Calculated properties

Q: What does r²SCAN give for CdCu2GeSe2Te2 [Fmm2, No. 42]?
A: The formation energy from the elements is -0.31 eV atom⁻¹.

Task: estimate the r²SCAN result for AlFeMn(110) surface [P4/nmm, No. 129].
Answer: specific surface energy 1.71 J/m^2

Q: What does HSE give for LiRb2S4V [Fddd, No. 70]?
A: The theoretical E_gap is 2.62 eV.

Q: What does HSE give for AsCa3Cl3 [Pm-3m, No. 221]?
A: The theoretical E_gap is 2.76 eV.

Task: estimate the r2SCAN0 result for magnesium silicide [Fm-3m, No. 225].
Answer: net spin moment 0.00 Bohr magnetons per atom

Q: What does HSE give for elpasolite Cs2F6InK [Fm-3m, No. 225]?
A: The theoretical smallest direct band-gap energy Eg,dir is 8.03 eV.

Q: What does r2SCAN+DMFT at 600 K with a fixed double counting, paramagnetic give for HfCoGa2 [I4mm]?
A: The DMFT spectral gap in the paramagnetic state is 0.0 eV, the correlation-induced mass enhancement calculated with DMFT is 1.19, the DMFT Sommerfeld coefficient per mole of formula units is 4.1 mJ/(mol K²), the instantaneous local moment from dynamical mean-field theory is 1.39 μ_B and the local magnetic moment at long times in dynamical mean-field theory is 0.19 μ_B.

Task: estimate the HSE result for SnGe3Te4 [R3m].
Answer: theoretical E_gap 0.22 eV

Task: estimate the r2SCAN+rVV10 result for Zn5TeSe4 [I-4m2].
Answer: net spin moment 0.00 Bohr magnetons per atom

Task: estimate the r²SCAN result for C2GeTi3 MAX phase.
Answer: formation energy from the elements -0.95 eV atom⁻¹

Task: estimate the HSE result for MgHgSe2 [Pmn21].
Answer: theoretical smallest direct band-gap energy Eg,dir 1.35 eV and theoretical fundamental gap including spin–orbit effects 1.29 eV

Q: What does diffusion Monte Carlo on cohesion (with LDA's fixed nodes, against r2SCAN) give for yttrium orthoaluminate [Pnma, No. 62]?
A: The DMC correction to the cohesive energy is 0.05 eV atom⁻¹.

Q: What does HSE give for Au2Ca3Ge3 [Cmcm, No. 63]?
A: The theoretical E_gap is 0.00 eV.

Task: estimate the AFQMC on cohesion (against r2SCAN) result for BaCa2Cl6 [P-31m].
Answer: change in cohesive energy on going from DFT to auxiliary-field QMC -0.02 eV atom⁻¹

Task: estimate the r2SCAN+DMFT at 600 K with a fixed double counting result for AlFe2Nd [Pmma, No. 51] (remark: 4f levels left out; 4f moments left out).
Answer: magnetic-ion contribution to the states at the poorer edge of the DMFT gap (0 if there is no gap or a wide band sets it) 0.00 % and DMFT average long-lived local moment per Fe atom 1.35 μ_B

Task: estimate the r²SCAN result for Al2SiS [I-42d].
Answer: ε∞ (r2SCAN) 8.70

Task: estimate the r²SCAN result for Bi4O11Ta2 [P-1, No. 2].
Answer: shear modulus 48 GPa and E-modulus 122 GPa

When BiTaO4 (phase not stated) is measured, the density is 9.149 g/cm³ (from XRD lattice parameters).
Q: What does r²SCAN give for orthorhombic bismuth tantalate?
A: The D_calc is 9.06 g cm⁻³, the energy relative to the most stable decomposition products is -32 meV per atom and the cohesive energy is 6.03 eV atom⁻¹.

Q: What does r²SCAN give for O2RbSc(10-12) surface [P63/mmc, No. 194]?
A: The specific surface energy is 0.71 J/m^2.

Q: What does r²SCAN give for AlCuLi2 [F-43m, No. 216]?
A: The shear modulus is 37 GPa and the E-modulus is 91 GPa.

When ErCrO3 (Pnma) is measured, the ordered moment is 5.2 μB (for Er, 4.2 K).
Task: estimate the r2SCAN+U result for orthorhombic erbium chromite (remark: 4f moments left out).
Answer: maximum on-site magnetic moment 2.37 μ_B, μ0M 0.00 T and E(lowest non-FM order) − E(FM) -22 meV per magnetic atom

Task: estimate the HSE result for BaLi2Te2 [Pnma, No. 62].
Answer: theoretical smallest direct band-gap energy Eg,dir 2.47 eV

As measured, Cu2MgO3 (Pmmn) has a volume of 9.94 Å³/atom (diffraction).
Task: estimate the DFT-LDA result for güggenite (Cu2MgO3) (compare: mixture).
Answer: V0 (LDA) 9.54 A^3/atom, LDA-calculated formation enthalpy ΔHf at 0 K -1.494 eV atom⁻¹ and LDA max. site moment 0.24 μ_B

Q: What does r²SCAN give for Ge2Mn2Tb [I4/mmm, No. 139]?
A: The V/N is 18.1 A^3/atom.